Within PBE+D3(BJ), ordered W0.25Mo0.75Te2 (space group Pm) (+1% biaxial strain parallel to (001)) is found to have a lattice constant a of 6.367 Å, a lattice constant b of 3.503 Å, a lattice constant c of 13.15 Å, a density of 8.469 g/cm³, a mean distance to the nearest neighbour of 2.730 Å and a shortest distance from W to its first shell of neighbours of 2.700 Å.
Within GGA-PBE, FeCo9 (space group Amm2) (-2% uniaxial strain along [010]) is found to have a lattice constant a of 4.074 Å, a lattice constant b of 2.447 Å, a lattice constant c of 21.81 Å, a density of 8.954 g/cm³, a mean distance to the nearest neighbour of 2.447 Å and a shortest distance from Fe to its first shell of neighbours of 2.447 Å.
Rh3Cr2Ca2C4 (space group Fmmm) was studied in GGA-PBE, where its lattice constant a equals 5.292 Å, its lattice constant b equals 9.868 Å and its lattice constant c equals 10.59 Å.
PdAu4Ag (space group P-6m2) (pressure: 6 GPa) was studied in GGA-PBEsol, where its lattice constant a equals 4.562 Å, its lattice constant c equals 5.465 Å, its density equals 16.89 g/cm³, its mean distance to the nearest neighbour equals 2.662 Å, its shortest distance from Pd to its first shell of neighbours equals 2.634 Å and its longest distance from Pd to its first shell of neighbours equals 2.964 Å.
TaTiGe2Si2 (space group C2) was studied in GGA-PBEsol, where its lattice constant a equals 4.873 Å, its lattice constant b equals 8.423 Å, its lattice constant c equals 4.979 Å, its density equals 8.015 g/cm³, its mean distance to the nearest neighbour equals 2.574 Å and its β of the conventional cell equals 119.3 °.
CdNiPd2 (space group Pmm2) (spin-paired calculation) was studied in LDA, where its lattice constant a equals 2.768 Å, its lattice constant b equals 4.368 Å, its lattice constant c equals 4.651 Å, its density equals 11.34 g/cm³ and its mean distance to the nearest neighbour equals 2.652 Å.
Within GGA-PBE, Bi2V3Sc3 (space group Amm2) (pressure: 0.5 GPa) (remark: doubtful) is found to have a lattice constant a of 4.876 Å, a lattice constant b of 6.202 Å, a lattice constant c of 10.52 Å, a density of 7.369 g/cm³, a mean distance to the nearest neighbour of 2.761 Å and a shortest distance from Sc to its first shell of neighbours of 2.924 Å.
BiAgK2 (space group Cmcm) was studied in GGA-PBE, where its lattice constant a equals 10.79 Å, its lattice constant b equals 8.479 Å, its lattice constant c equals 6.472 Å, its density equals 4.433 g/cm³, its mean distance to the nearest neighbour equals 3.239 Å and its shortest distance from Bi to its first shell of neighbours equals 2.820 Å.
Within r²SCAN, W2NbCN2 (space group P3m1) (pressure: 4 GPa) is found to have a lattice constant a of 3.076 Å, a lattice constant c of 18.10 Å, a density of 11.21 g/cm³, a mean distance to the nearest neighbour of 1.958 Å, a shortest distance from C to its first shell of neighbours of 1.951 Å and a longest distance from C to its first shell of neighbours of 2.044 Å.
Within GGA-PBE, artroeite (H2PbAlO2F3) (+1.2% biaxial strain parallel to (001)) is found to have a lattice constant a of 5.108 Å, a lattice constant b of 6.551 Å, a lattice constant c of 6.892 Å, a density of 5.112 g/cm³, a mean distance to the nearest neighbour of 1.502 Å and a shortest distance from O to its first shell of neighbours of 0.981 Å. As measured, H2PbAlO2F3 (P-1) has a = 6.27, b = 6.821, c = 5.057 Å (X-ray diffraction, on the paper's own axes). As measured, unstrained H2PbAlO2F3 (artroeite, P-1) has a density of 5.36 g/cm³ (single crystal, specific gravity).
Within PBE+U, Ni2Cd4O7 (space group Cmce) is found to have a lattice constant a of 12.23 Å, a lattice constant b of 5.412 Å and a lattice constant c of 9.763 Å.
Within GGA-PBE, Ni5Co4Fe2Mn (space group Pmm2) (+1.6% biaxial strain parallel to (001)) is found to have a lattice constant a of 3.591 Å, a lattice constant b of 3.610 Å, a lattice constant c of 10.46 Å, a density of 8.522 g/cm³, a mean distance to the nearest neighbour of 2.491 Å and a shortest distance from Ni to its first shell of neighbours of 2.483 Å.
NiZnLiF6 (space group P-31c) was studied in PBE+U, where its lattice constant a equals 5.020 Å and its lattice constant c equals 8.981 Å.
zinc silicon nitride (space group R3m) (pressure: 6 GPa) was studied in PBE+D3(BJ), where its lattice constant a equals 3.027 Å, its lattice constant c equals 15.41 Å, its density equals 4.948 g/cm³, its mean distance to the nearest neighbour equals 1.766 Å, its shortest distance from Si to its first shell of neighbours equals 1.641 Å and its longest distance from Si to its first shell of neighbours equals 1.641 Å.
Within LDA, NaFeO2 (space group R-3m) is found to have a lattice constant a of 2.855 Å, a lattice constant c of 15.22 Å, a density of 5.140 g/cm³, a mean distance to the nearest neighbour of 2.004 Å, a shortest distance from Fe to its first shell of neighbours of 1.915 Å and a longest distance from Fe to its first shell of neighbours of 1.915 Å. In experiments on it, a = 3.03, c = 15.96 Å (F5_1 type). In experiments on NaFeO2 (phase not stated), the density is 4.05 g/cm³.
Within GGA-PBEsol, K2MgHfO4 (space group C2/m) (-2% uniaxial strain along [001]) is found to have a lattice constant a of 12.27 Å, a lattice constant b of 3.210 Å, a lattice constant c of 5.422 Å, a density of 5.420 g/cm³, a mean distance to the nearest neighbour of 2.237 Å and a shortest distance from K to its first shell of neighbours of 2.663 Å.
Within PBE+U, Cr4PbO9 (space group P2/c) is found to have a lattice constant a of 7.507 Å, a lattice constant b of 5.024 Å, a lattice constant c of 10.46 Å and a β of the conventional cell of 129.6 °.
Within GGA-PBEsol, AlIn2P2As (space group Cm) is found to have a lattice constant a of 13.60 Å, a lattice constant b of 4.100 Å, a lattice constant c of 5.800 Å, a density of 4.459 g/cm³, a mean distance to the nearest neighbour of 2.445 Å and a β of the conventional cell of 115.1 °.
Within GGA-PBEsol, NbVGa6 (space group C2/m) is found to have a lattice constant a of 9.357 Å, a lattice constant b of 3.741 Å, a lattice constant c of 7.480 Å, a density of 7.782 g/cm³, a mean distance to the nearest neighbour of 2.629 Å and a β of the conventional cell of 113.6 °.
Within PBE+U, Sn3CrRbO8 (space group Cm) is found to have a lattice constant a of 14.87 Å, a lattice constant b of 3.214 Å, a lattice constant c of 10.56 Å and a β of the conventional cell of 134.4 °.
Within GGA-PBE, WTi2Ta3N6 (space group P3) is found to have a lattice constant a of 5.174 Å, a lattice constant c of 5.753 Å, a density of 11.29 g/cm³, a mean distance to the nearest neighbour of 2.050 Å, a shortest distance from Ta to its first shell of neighbours of 2.145 Å and a longest distance from Ta to its first shell of neighbours of 2.170 Å.
LaBiLu2O6 (space group P3m1) (at 2.5 GPa) was studied in GGA-PBE, where its lattice constant a equals 3.714 Å, its lattice constant c equals 11.90 Å, its density equals 9.270 g/cm³, its mean distance to the nearest neighbour equals 2.288 Å and its mean distance from the Lu site to its 4 nearest neighbours equals 2.189 Å.
ordered Sn0.875Si0.125 (space group P-43m) was studied in GGA-PBE, where its lattice constant a equals 6.492 Å, its density equals 5.215 g/cm³ and its mean distance to the nearest neighbour equals 2.749 Å.
Within GGA-PBEsol, ordered InP0.5As0.5 (space group R3m) (-3% biaxial strain parallel to (0001)) is found to have a lattice constant a of 4.105 Å, a lattice constant c of 84.52 Å, a density of 5.422 g/cm³, a mean distance to the nearest neighbour of 2.544 Å, a shortest distance from P to its first shell of neighbours of 2.528 Å and a longest distance from P to its first shell of neighbours of 2.543 Å.